Formula & Symmetry & System & Theory & Remark & Result & expt. \\
\hline
Ba2SnTiO6 & Amm2 & ε = +3% along [010], all other strain components zero & PBEsol & doubtful & energy relative to the unstrained cell 8.461 meV/atom & - \\
CoPd2Ni & Cm & - & EAM (force field) & - & shear modulus (Hill average) 51.71 GPa; Young's modulus (Hill average) 141.1 GPa; Poisson's ratio (Hill average) 0.364; longitudinal speed of sound in a polycrystal 4.817 km/s; transverse speed of sound in a polycrystal 2.226 km/s; elastic Debye temperature 316.3 K & - \\
ordered Ge0.5Si0.5O2 & P21 & under uniaxial strain of +3% in the [100] direction & PBE & - & lattice constant a 5.232 Å; lattice constant b 5.115 Å; lattice constant c 7.128 Å; density 2.868 g/cm³; mean distance to the nearest neighbour 1.673 Å; shortest distance from O to its first shell of neighbours 1.624 Å & - \\
Au & R-3m & - & MACE-MPA-0 (machine-learned potential) & without LO-TO splitting & highest zone-center phonon 114 cm-1 & - \\
Al3As2Sb & I-4m2 & - & LDA & - & transverse speed of sound in a polycrystal 3.090 km/s; elastic Debye temperature 353.3 K & - \\
KLiTa2O6 & Cmmm & - & PBEsol & doubtful & hole mass (harmonic mean over directions) 1.530 m_e & - \\
La5Sn3 & P63/mcm & (10-10) biaxial strain, ε = +2% & PBEsol & - & volume 34 Å³/atom & - \\
HfVTiO6 & P3m1 & - & r2SCAN & - & density of states within about 0.2 eV of the Fermi level 0.282 states/eV per atom; spin polarisation near the Fermi level 100 %; largest spin moment on one atom 1.087 μB & - \\
ordered ZnS0.8Se0.2 & I-4m2 & - & r2SCAN & - & electron effective mass 0.18 m_e & - \\
ordered Mg0.8Zn0.2O & R-3m & - & SevenNet-0 (machine-learned potential) & - & shear modulus (Hill average) 80.75 GPa; Young's modulus (Hill average) 203.6 GPa; elastic constant C11 264.2 GPa; elastic constant C12 86.58 GPa; elastic constant C13 76.03 GPa; elastic constant C33 271.8 GPa & - \\
CaZnO2 & R-3m & - & MACE-MPA-0 (machine-learned potential) & - & bulk modulus 134 GPa & - \\
cubic perovskite SrZrO3 & - & - & PBE & without LO-TO splitting & highest zone-center phonon 539 cm-1 & - \\
ordered PbHf0.5Ti0.5O3 & Amm2 & - & PBE & - & volume 14 Å³/atom & - \\
MgSnZnO3 & P3m1 & - & r2SCAN & - & electron effective mass 0.38 m_e & - \\
TiSiO4 & C2 & - & rigid-ion Morse (force field) & without LO-TO splitting & highest zone-center phonon 1065 cm-1 & - \\
ordered AlP0.2As0.2Sb0.6 & R3m & - & r2SCAN & - & hole mass (harmonic mean over directions) 0.246 m_e & - \\
ordered K0.5Rb1.5NiO2 & Amm2 & - & LDA+U & - & magnetic moment 0.4 μB/atom & - \\
Cr2AlB2 & Cmmm & - & PBEsol & - & density 5.464 g/cm³; mean distance to the nearest neighbour 2.012 Å; lattice constant a 2.905 Å; lattice constant b 10.99 Å; lattice constant c 2.906 Å; mean distance from the Cr site to its 6 nearest neighbours 2.155 Å & a = 2.939, b = 11.06, c = 2.971 Å (powder X-ray diffraction, on the paper's own axes) \\
alpha2-Ti3Ga & - & under uniaxial strain of -0.75% in the [11-20] direction & PBEsol & - & lowest optical phonon at the zone centre (negative if imaginary) 131.9 cm⁻¹ & - \\
SrBaZr2O6 & P4/mmm & +0.75% uniaxial strain along [100] & PBEsol & - & volume 14 Å³/atom & - \\
TiSnS3Se & P3m1 & - & PBE & doubtful: the smearing may have much effect on the result & density of states within about 0.2 eV of the Fermi level 0.562 states/eV per atom; largest spin moment on one atom 0.000 μB & - \\
AlPtCu2 & P2/m & - & PBE & - & lowest optical phonon at the zone centre (negative if imaginary) 63.65 cm⁻¹ & - \\
antifluorite Mg2Si & - & - & PBE & - & formation energy -0.2 eV/atom & formation enthalpy = -67 kJ/mol \\
ordered PbZr0.5Hf0.5O3 & Pmm2 & - & PBE & - & longest distance from O to its first shell of neighbours 2.114 Å & - \\